Simulation summary

crystal, space group, case, functional, remark, result, experimental value
HSnPO3, -, freestanding sheet, HSE06@PBE, -, computed minimum direct band gap 5.340 eV, -
CrTiCN, R3m, -2% biaxial strain in the (0001) plane, PET-OMat-S (machine-learned potential), not the ground state, volume 9.1 Å^3/atom, -
SiO2, I41/amd, -, HSE06@PBE, -, computed band gap E_g 8.19 eV, SiO2 (phase not stated): band gap = 9.0 eV (300 K)
Sc3SnGe, "Pm-3m, #221", -, GGA-PBEsol, without LO-TO splitting, top zone-centre optical mode 402 1/cm, -
HfCoNiSi2, "I-4m2, #119", -, r²SCAN, -, average DOS within approximately ±0.4 eV of the Fermi level 0.640 states/eV per atom, -
cotunnite hafnium dioxide, "Pnma, #62", -, DFT-LDA, -, volume 9.5 Å^3/atom, HfO2 (P21/c): volume = 11.53 Å³/atom (diffraction)
PdNiGeSi, "Pmn2_1, #31", -, DFT-LDA, -, enthalpy of formation -0.48 eV per atom, -
Hg2MgSTe2, "Imm2, #44", -1% [100] uniaxial strain, MACE-MPA-0 (machine-learned potential), without LO-TO splitting, top zone-centre optical mode 274 1/cm, -
ordered Mg0.5Cd0.5SnO3, "R3, #146", +1.5% equibiaxial strain in (10-10), GGA-PBEsol, -, electron band mass 0.22 m_0, -
ordered Ge1.5Si1.5N4, "R3, #146", -, GGA-PBEsol, -, lattice parameter a 9.373 angstrom; c 5.755 angstrom; ρ 4.712 g cm⁻³; average distance from each atom to its closest neighbor 1.765 angstrom; min. N–1NN distance 1.734 angstrom; longest center-to-vertex distance in the N coordination polyhedron 1.857 angstrom, -
rhombohedral Bi2Se3, R-3m, +2% biaxial strain in the (0001) plane, PET-OMat-S+D3(BJ) (machine-learned potential), without LO-TO splitting, top zone-centre optical mode 167 1/cm, "unstrained Bi2Se3 (R-3m): highest zone-centre phonon = 174.5 cm⁻¹ (single crystal, Raman scattering)"
NbMoS4, -, sheet, PW91+SOC, -, average DOS within approximately ±0.2 eV of the Fermi level 0.487 states/eV per atom, -
zinc blende cuprous iodide, -, -, PBE+U, -, directional harmonic mean hole mass ⟨1/m_h*⟩⁻¹ 0.454 m_0; isotropic shear modulus μ (Hill approximation) 12.62 GPa; polycrystalline Young's modulus (Hill) 33.49 GPa; stiffness matrix element C11 42.38 GPa; stiffness matrix element C12 27.31 GPa, "hole mass = 1.4 m_e (from emission band temperature shift, exciton-electron collision emission), C11 = 45.1 GPa (sphalerite), C12 = 30.7 GPa (sphalerite)"
In2B3N5, "Fmm2, #42", 0.5 GPa, rev-vdW-DF2, -, volume 11.4 Å^3/atom, -
ordered Na0.5Li0.5NbO3, "R3, #146", 4.5 GPa, GGA-PBEsol, -, volume 10.9 Å^3/atom, -
CoNi2Cu, "I-4m2, #119", -, MS2, doubtful: it includes the strain energy of another functional's geometry, enthalpy of formation 0.05 eV per atom, -
Ti2SnO6, "C2, #5", +2% equibiaxial strain in (001), GGA-PBEsol, -, volume 19.4 Å^3/atom, -
BiSbSeTe2, "Cm, #8", -, optB88-vdW, doubtful: it includes the strain energy of another functional's geometry, enthalpy of formation -0.20 eV per atom, -
CaPbTi2O6, "I4mm, #107", -, GGA-PBE, -, ρ 5.434 g cm⁻³; average distance from each atom to its closest neighbor 1.979 angstrom; lattice parameter a 5.382 angstrom; c 9.262 angstrom; avg. NN distance at the Ca site (4 neighbors) 2.362 angstrom, -
indium(II) telluride, -, freestanding sheet, GGA-PBEsol, -, E_vac − E_CBM 4.17 eV, -
cubic double perovskite barium zinc tungstate, -, -2.4% [110] uniaxial strain, GGA-PBEsol, -, electron band mass 1.44 m_0, -
Fe2Co2PtNi, P4mm, -, GGA-PBEsol, -, computed band gap E_g 0.00 eV, -
Ba3ZrSn2O9, "Cmmm, #65", -, GGA-PBEsol, -, electron band mass 0.31 m_0, -
EuCuCd4, P-62m, -, PBE+U, -, enthalpy of formation -0.18 eV per atom, -